{"compound": "zinc blende GaSb", "system": "+0.8% uniaxial strain along [001]", "method": "PBEsol", "remark": "without LO-TO splitting", "highest-frequency Γ mode without LO–TO splitting [cm⁻¹]": 221, "experiment": "GaSb (F-43m): highest zone-centre phonon 226 cm⁻¹ (by Raman scattering, on a bulk sample)"}